Calculated properties

As measured, CaTe (Fm-3m) has an electron affinity of 3.53 eV (temperature dependence of conductivity and thermionic emission). When the (110) surface of rock-salt calcium telluride (space group Fm-3m, #225) (11.1-Å-thick slab) is calculated with HSE06, the electron affinity is 2.5 eV. Experimentally, KCl (Fm-3m) has an electron affinity of 0.38 eV (single crystal, additively coloured crystal with K colloids, 300-450 C, assuming metal work function 2.2 eV, electronic conductivity temperature dependence). When the (110) surface of B2 KCl (space group Pm-3m) (15.9 Å film) is calculated with PBEsol, the electron affinity is 1.2 eV. When the (110) surface of Pb3Se2Te (space group I4/mmm, #139) (12.5-Å-thick slab) is calculated with PBE, the electron affinity is 3.6 eV. When the (010) surface of Sb4Se3Te3 (space group C2/m) (8.3 Å film) is calculated with HSE06, the electron affinity is 3.9 eV. We ran vdW-DF-cx on the (100) surface of MgPbO2 (space group P4/nmm) (8.0 Å film) and found that its electron affinity is 4.1 eV. We ran HSE06@PBE on the (010) surface of silver thallium telluride (AgTlTe) (space group Pnma, #62) (4.9-Å-thick slab) (remark: doubtful: the cells may differ in a second way, such as a distortion that only some of them made, so their differences needn't come from the stated change) and found that its electron affinity is 3.1 eV. When a freestanding sheet of In4Se3S (space group Cm, #8) (thickness of 2 layers) is calculated with HSE06@PBE (remark: doubtful), the electron affinity is 4.2 eV. When the (010) surface of In6As5Sb (space group Cm, #8) (13.1-Å-thick slab) is calculated with PBEsol, the electron affinity is 4.3 eV.